When HfZr3N4 in #12 (+0.8% uniaxial strain along [010]) is calculated with rev-vdW-DF2, the D(E) averaged from about 0.2 eV below to about 0.2 eV above E_F is 0.312 states/eV per atom.

When Nb2Cr2CN in #99 (-2.25% biaxial strain in the (001) plane, other dimensions held) is calculated with r2SCAN, the average nearest-neighbor distance ⟨d_NN⟩ is 2.062 Å, the minimum first-shell distance around N is 2.016 Å and the longest N–neighbour distance in the first coordination sphere is 2.308 Å.

When SnSi4Ge5 in #119 (-3.6% biaxial strain in the (001) plane, other dimensions held) is calculated with PET-OMat-S (machine-learned potential), the frequency of the lowest Γ-point optical mode (negative values denote imaginary frequencies) is 46.18 1/cm.

When a sheet of InGaSe2 (-0.8% uniaxial strain in its plane, at right angles to a shortest lattice vector) is calculated with PET-OMat-S (machine-learned potential), the strain energy per atom is 0.330 meV per atom and the σ_2D (uniaxial, tensile positive) is -0.398 N/m.

We ran PBE0@PBE on CaF2 in Pnma and found that its calculated direct gap E_g,dir is 10.43 eV. In the lab, CaF2 (fluorite, Fm-3m) shows a smallest direct gap of 11.7 eV (single crystal, Γ15-Γ1 interband transition, above exciton peak, reflection spectra).

When Mg3Al2O6 in #160 is calculated with r2SCAN, the harmonic average of the effective mass of holes over crystal directions is 2.815 m_0.

We ran GW (G0W0@PBE) on wurtzite SnC in #186 and found that its calculated VBM–CBM gap is 1.5 eV.

When rocksalt ScN (-1.2% uniaxial strain along [110]) is calculated with TPSS, the D(E) averaged from about 0.2 eV below to about 0.2 eV above E_F is 0.020 states/eV per atom.

We ran MACE-MPA-0 (machine-learned potential) on Sn3SiO8 in R-3 (+1% uniaxial strain along [11-20]) and found that its strain energy per atom is 0.983 meV per atom and its uniaxial tensile stress (negative in compression) is 3.019 GPa.

We ran PBE on Sc2ZrN2S2 in #187 and found that its calculated direct gap E_g,dir is 0.758 eV.

We ran PBE on NiAuSn8 in #21 (+1.5% uniaxial strain along [001]) (remark: doubtful) and found that its strain energy per atom is 1.517 meV per atom.

When Sc2Al in #194 is calculated with LDA (VWN), the D(E) averaged from about 0.2 eV below to about 0.2 eV above E_F is 1.373 states/eV per atom.

We ran revPBE on Li2CuW2O8 in #2 (+1.5% uniaxial strain along [100]) and found that its maximum atom-resolved spin moment is 0.565 μ_B. Measurements on unstrained Li2CuW2O8 (P-1) find an ordered moment of 0.65 μB (for Cu, 1.5 K, neutron powder diffraction).

We ran vdW-DF-C09 on CdZnSe2 in #160 and found that its cell volume per atom is 26 Å³/atom.

When InAlBi2 in #115 (+0.8% biaxial strain in the (001) plane) is calculated with PET-MAD-S 1.6 (machine-learned potential), the cell volume per atom is 35 Å³/atom.

We ran PBEsol on Cu3TaTe3Se in R3m and found that its a-axis lattice constant is 8.138 Å, its cell length c is 10.19 Å, its mass density is 7.100 g/cc, its average nearest-neighbor distance ⟨d_NN⟩ is 2.485 Å and its longest Cu–neighbour distance in the first coordination sphere is 2.925 Å.

We ran LAK on half-Heusler TiCoSb in #216 (-2% biaxial strain in the (111) plane) and found that its cell volume per atom is 17 Å³/atom.

We ran PBE+SOC on ZrMoN2 in #164 (-2% uniaxial strain along [1-100]) and found that its D(E) averaged from about 0.2 eV below to about 0.2 eV above E_F is 0.314 states/eV per atom and its mean carrier speed at the Fermi energy is 3.397 10⁵ m/s.

When cubic perovskite CsPbF3 is calculated with PBE, the calculated VBM–CBM gap is 3.0 eV.

When ZrSiCSn in #160 is calculated with rev-vdW-DF2, the ΔE_f is 0.2 eV atom⁻¹.

When BaSrTi2O6 in #225 (-1.5% biaxial strain in the (001) plane) is calculated with LDA (remark: doubtful), the strain energy per atom is 7.436 meV per atom.

When cubic perovskite SrTiO3 (+2% biaxial strain in the (001) plane) is calculated with r2SCAN, the cell volume per atom is 12 Å³/atom. In experiments on unstrained SrTiO3 (Pm-3m), the volume is 11.91 Å³/atom (diffraction).

When Ag6CrO5 in #63 is calculated with PBE+U, the net magnetization is 0.2 Bohr magnetons per atom.

We ran PET-OMat-S (machine-learned potential) on KTiAsCl2 in #187 and found that its ΔE_f is -1.3 eV atom⁻¹.